Task: estimate the HSE12 result for fcc Ar.
Answer: theoretical smallest direct gap 10.81 eV
In experiments on Ar (Fm-3m), the optical gap is 12.06 eV (n=1 exciton in vacuum-ultraviolet absorption).